{"formula": "Hf2TiSe3Te3", "sg": "P3m1, trigonal", "case": "at 0.5 GPa", "xc": "rev-vdW-DF2", "V/N [A^3/atom]": 26.6}
{"formula": "PdAg", "sg": "Pmma", "xc": "PBEsol", "V/N [A^3/atom]": 15.6}
{"formula": "MnTiNbAu", "sg": "Cmm2", "xc": "HSE06", "V/N [A^3/atom]": 16.9}
{"formula": "NbCu", "sg": "P2/m, monoclinic", "xc": "AM05", "V/N [A^3/atom]": 14.6}
{"formula": "Sb3Se2", "sg": "R-3m, rhombohedral", "xc": "r2SCAN", "V/N [A^3/atom]": 28.5}
{"formula": "lead tetrachloride", "sg": "C2/c, monoclinic", "case": "at 4.5 GPa", "xc": "PBEsol+D3(BJ)", "V/N [A^3/atom]": 22.5, "experimental value": "PbCl4 (C2/c) at ambient pressure: volume = 30.40 Å³/atom (150 K, diffraction)"}
{"formula": "Mg2Y6Ga3Si", "sg": "I4mm, tetragonal", "case": "-0.8% equibiaxial strain in (001)", "xc": "r2SCAN", "V/N [A^3/atom]": 23.8}
{"formula": "NbFeCoSi", "sg": "F-43m", "xc": "r2SCAN", "V/N [A^3/atom]": 12.4}
{"formula": "CSi4", "sg": "C2/m, monoclinic", "xc": "GFN1-xTB (tight binding)", "V/N [A^3/atom]": 17.1}
{"formula": "D019 WCo3", "sg": "P63/mmc, hexagonal", "case": "-1.5% equibiaxial strain in (10-10)", "xc": "CHGNet 0.3.0 (machine-learned potential)", "V/N [A^3/atom]": 11.4, "experimental value": "unstrained WCo3 (P63/mmc): volume = 11.69 Å³/atom (diffraction)"}
{"formula": "Ga3PAsSb", "sg": "Cm, monoclinic", "xc": "r2SCAN", "V/N [A^3/atom]": 23.9}
{"formula": "InBNAs", "sg": "Amm2, orthorhombic", "xc": "optB88-vdW", "V/N [A^3/atom]": 20.0}
{"formula": "LiNa2CuO2", "sg": "I4/mmm", "xc": "r2SCAN", "V/N [A^3/atom]": 13.8}
{"formula": "wurtzite indium nitride", "sg": "P63mc, hexagonal", "xc": "PBEsol", "V/N [A^3/atom]": 15.5, "experimental value": "volume = 15.39 Å³/atom (diffraction)"}
{"formula": "AlCoIrNi", "sg": "Pmmm, orthorhombic", "xc": "MS-PBEl", "V/N [A^3/atom]": 12.3}
{"formula": "Ti5Cu3", "sg": "P4/mmm, tetragonal", "xc": "r2SCAN", "V/N [A^3/atom]": 14.9}